Benchmark for LaCuS2 (P21/c)

Volume. Calculations give 19.79 Å³/atom with PET-OMat-S+D3(BJ) (machine-learned potential), 20.81 Å³/atom with SevenNet-0 (machine-learned potential), 20.95 Å³/atom with DFT (PBE), 20.77 Å³/atom with HSE06 hybrid DFT, 20.75 Å³/atom with r2SCAN meta-GGA, 20.43 Å³/atom with r2SCAN+rVV10, 20.76 Å³/atom with r2SCANh and 19.81 Å³/atom with DFT (PBEsol). In the lab it is 20.70 Å³/atom (diffraction).

Density. Calculations give 5.561 g/cm³ with DFT (PBEsol), 5.42 g/cm³ with r2SCAN+rVV10, 5.28 g/cm³ with DFT (PBE), 5.33 g/cm³ with HSE06 hybrid DFT, 5.33 g/cm³ with r2SCANh and 5.33 g/cm³ with r2SCAN meta-GGA. Experiment gives 5.29 g/cm³ (monoclinic, single crystal, directly measured density) and 5.3 g/cm³ (monoclinic, single crystal, X-ray density).